First-principles data

trigonal HfPt₃Se₅Te₃ [P3m1] | rev-vdW-DF2 | atomic volume: 23.3 Å^3/atom
trigonal SnGeS₃ [P-31m] | rev-vdW-DF2 | DOS near E_F (about ±0.2 eV): 0.455 states/eV per atom
orthorhombic Y₂S₂Se [Immm] | PBEsol | electron effective mass m*: 0.42 m_e
tetragonal ScCuNiGe₂ [I-4m2] | PBEsol | reflectance at 589 nm: 47.45 % | refractive index at 589 nm: 2.783 | extinction coefficient at 589 nm: 2.622 | refractive index at 193 nm: 1.643 | extinction coefficient at 193 nm: 2.378
orthorhombic ordered Mg₀.₇₅Hg₀.₂₅S [Pmm2] | PET-OMat-S (machine-learned potential) (remark: without LO-TO splitting) | highest Γ-point phonon frequency: 344 cm^-1
triclinic C₁₈H₄Cl₄As₄S₄ [P-1] | r2SCAN+D3(BJ) | electron effective mass m*: 2.91 m_e
cubic FeMo [Pm-3m] | PBEsol | DOS near E_F (about ±0.2 eV): 1.040 states/eV per atom | average Fermi velocity: 3.800 10⁵ m/s | spin polarization near the Fermi level: 45.90 % | max. atomic spin moment m_s: 1.786 Bohr magnetons
trigonal Sr₂ZnO₃ [P-3m1] | PBEsol | electron effective mass m*: 0.32 m_e
NaMnO2 [P2/c], +0.75% uniaxial strain along [001] | r2SCAN | max. atomic spin moment m_s: 3.620 Bohr magnetons [experiment: unstrained NaMnO2 (C2/m): ordered moment = 2.92 μB (for Mn, neutron powder diffraction)]
monoclinic C₁₄H₂₀AgF₁₂N₂O₂ [P2/c] | SevenNet-l3i5+D3(BJ) (machine-learned potential) | Hill-averaged shear modulus G_H: 3.48 GPa | Hill Young's modulus E_H: 8.90 GPa | Poisson's ratio (Hill): 0.278
orthorhombic InGa₄N₃Sb₂ [Imm2] | r2SCAN | atomic volume: 18.8 Å^3/atom
rhombohedral Nb₂Mn₃Mo [R-3m] | r2SCAN (remark: doubtful) | ρ: 8.410 g/cc | average nearest-neighbor distance: 2.613 Å | unit-cell edge length a: 5.049 Å | c lattice constant: 11.98 Å | average nearest-neighbor distance at the 6-coordinate Mn site: 2.507 Å
hanawaltite (Hg₇O₃Cl₂), (001) biaxial strain, ε = +1% | PBEsol (remark: without LO-TO splitting) | highest Γ-point phonon frequency: 556 cm^-1
cubic NbAu₇ [Fm-3m] | WC | atomic volume: 17.2 Å^3/atom
BaNi2Ga [P63/mmc] | PET-OMat-S (machine-learned potential) | formation energy per atom: -0.30 eV/atom
tetragonal BaPdIrSi₂ [I-4m2] | PET-OMat-S (machine-learned potential) | bulk modulus B_0: 59 GPa
cubic Sn₃MgS₄ [Pm-3m] | PET-OMat-S (machine-learned potential) | Hill-averaged shear modulus G_H: 28.69 GPa | Hill Young's modulus E_H: 74.28 GPa | elastic tensor component C11: 136.0 GPa | elastic tensor component C12: 22.32 GPa | elastic tensor component C44: 17.47 GPa | Poisson's ratio (Hill): 0.294
orthorhombic Mg₂PdO₃ [Immm] | mBEEF | theoretical band gap E_g: 0.00 eV
hexagonal Cu₆CoNi [P-6m2] | MGGAC | magnetization M: 0.27 μB per atom
tetragonal BeCu₂ZrS₄ [I-42m] | r2SCAN (remark: doubtful) | harmonic mean of the directional hole effective masses: 1.163 m_e
trigonal Nb₂MoReTe₈ [P3m1] | HSE06 (remark: doubtful: it includes the strain energy of another functional's geometry) | formation energy per atom: -0.33 eV/atom
tetragonal Ru₃IrNiAl₅ [P4mm] | PBEsol | atomic volume: 12.9 Å^3/atom
orthorhombic Os₂Fe₄GaSn [Amm2], (010) biaxial strain, ε = -2.4% | LAK | DOS near E_F (about ±0.2 eV): 0.438 states/eV per atom | spin polarization near the Fermi level: -19.21 % | max. atomic spin moment m_s: 2.868 Bohr magnetons
Cu2CdHfSe4 [I-42m], -1% uniaxial strain along [001] | MACE-MPA-0 (machine-learned potential) | E(ε) − E(0): 0.239 meV/atom | uniaxial stress (tension positive): -0.299 GPa
rhombohedral NaLi₂Rh₃S₆ [R-3], uniaxial [0001] strain of +0.8% | vdW-DF-cx (remark: doubtful) | electron effective mass m*: 0.39 m_e
rhombohedral SrCa₂Pd₉ [R-3m] | PBEsol+DMFT | maximum PM-phase persistent d-shell moment: 0.051 Bohr magnetons | highest instantaneous on-site magnetic moment of the d electrons: 0.558 Bohr magnetons | m*/m_band: 1.041
orthorhombic Si₂CGe [Pmc2₁], (100) biaxial strain, ε = -1.5% | SCAN | DOS near E_F (about ±0.2 eV): 0.054 states/eV per atom
rhombohedral CdHg₂Zn₂Se₅ [R3m], R3m-ordered, unlike-pair fraction 12% | PET-MAD-S 1.6+D3(BJ) (machine-learned potential) | bulk modulus B_0: 54 GPa
tetragonal Li₂BaSiO₄ [I-42m] | HSE06 | formation energy per atom: -2.73 eV/atom
AlSe2 [P-1], on the lattice of AlS2 | HSE06+D3 | theoretical smallest direct gap: 2.075 eV | Hill-averaged shear modulus G_H: 12.24 GPa | Hill Young's modulus E_H: 32.65 GPa | Poisson's ratio (Hill): 0.333
rhombohedral Sc₂MoS [R-3m] | HSE06 (remark: doubtful: the cell is unstable against strain in DFT) | elastic tensor component C11: 127.9 GPa | elastic tensor component C12: 127.0 GPa | elastic tensor component C13: 60.27 GPa | elastic tensor component C33: 203.8 GPa | elastic tensor component C44: 54.12 GPa
orthorhombic BaCu₂Se₂, (001) biaxial strain, ε = +1.5% | r2SCAN | theoretical band gap E_g: 0.98 eV [experiment: unstrained BaCu2Se2 (Pnma): band gap = 1.63 eV (diffuse reflectance)]